Computed values

1. LiFeAl2O6 (space group C2/m): HSE06 (remark: not the ground state) average volume per atom 10 Å^3/atom
2. ordered Mg0.5Hg0.25Zn0.25S(100) surface (space group I-42m), 5.7 Å film: WC (remark: doubtful: it includes the strain energy of another functional's geometry) surface energy per unit area 1.0 J m⁻²
3. D03 Fe3Ga, Sc(Ga) center, 25% Sc: SOGGA DOS within ~0.4 eV of EF 0.941 states/eV per atom, spin polarization near the Fermi level -28.54 %, M_tot per cell 23.92 μ_B, maximum site-projected spin moment 2.400 μ_B
4. Ta3V2Pd (space group Cmmm): HSE06 theoretical band gap 0.0 eV
5. In3Ga2PSb4 (space group R3m): HSE06 DOS within ~0.4 eV of EF 0.054 states/eV per atom
6. PtPd3Au2 (space group P4/mmm), neutral V(Au) center, 24-atom cell: HSE06 DOS within ~0.4 eV of EF 0.805 states/eV per atom
7. Sc2RuCo (space group Fm-3m): HSE06 theoretical band gap 0.0 eV
8. Fr2NbF6 (space group P-3m1), neutral Nb(i) center, 27-atom cell: PBEsol largest displacement magnitude among host-lattice atoms 0.479 Å
9. BaMnNiP2 (space group I-4m2): HSE06 DOS within ~0.4 eV of EF 0.313 states/eV per atom
10. yttrium tantalate (space group I4_1md): PBEsol average volume per atom 13 Å^3/atom [expt.: YTaO4 (P2/c): volume = 12.21 Å³/atom (diffraction)]
11. TaRhNi4 (space group F-43m): MS2 DOS within ~0.4 eV of EF 0.943 states/eV per atom
12. Ba3ScPb2O9 (space group P-3m1), neutral V(Ba) center (site 2 of 2), 30-atom cell: HSE06 DOS within ~0.4 eV of EF 0.663 states/eV per atom
13. V4InC2Sb (space group P-6m2): r2SCAN+SOC DOS within ~0.4 eV of EF 0.734 states/eV per atom
14. Ru3Co2Ni2 (space group R-3m): MACE-MPA-0 (machine-learned potential) minimum optical phonon frequency ω_min at the Γ point (imaginary modes negative) 64.84 cm⁻¹
15. ordered WS1.5Te0.5 (space group C2/m): r2SCAN-L electron effective mass m* 0.60 m₀
16. vacancy-ordered double perovskite Cs2TeBr6 (space group Fm-3m), O substituting for Br, 1 in 24: r2SCAN+D3(BJ) theoretical widest band gap in the vicinity of the Fermi level 1.898 eV, theoretical HOMO-LUMO energy gap ΔEHL 0.000 eV [expt.: undoped Cs2TeBr6 (Fm-3m): optical gap = 1.9 eV (powder, absorption edge)]
17. Cs3AlGa2Bi3H3 (space group R3): r²SCAN polycrystalline transverse sound velocity 1.630 km/s, Debye temperature from elastic constants 172.9 K
18. Mg2NiSi (space group P6_3/mmc): HISS DOS within ~0.2 eV of EF 0.268 states/eV per atom
19. MnIrCoAl(110) surface (space group F-43m), 10.3 Å film: r²SCAN vacuum work function 4.8 eV
20. cubic strontium titanium oxide, C(O) center, 1 in 24: PBEsol M_tot per cell 2 μ_B, maximum site-projected spin moment 0.929 μ_B
21. Cs2NaTlF6 (space group Fm-3m), neutral V(Cs) center, 40-atom cell: PBEsol+D3(BJ) theoretical widest band gap in the vicinity of the Fermi level 3.773 eV, theoretical HOMO-LUMO energy gap ΔEHL 0.000 eV
22. FePtPd2 (space group P4/mmm), neutral Pd(Fe) center, 32-atom cell: PBEsol mean outward NN displacement Δr around the defect 0.036 Å, largest displacement magnitude among host-lattice atoms 0.041 Å
23. Ti3RuPd4 (space group P4/mmm): r2SCAN+D3(BJ) DOS within ~0.2 eV of EF 0.488 states/eV per atom
24. V5S8 (pentavanadium octasulfide) (space group C2/m), Re substitutional on S (site 1 of 3), 1 in 16: PBEsol substitution energy 4.0 eV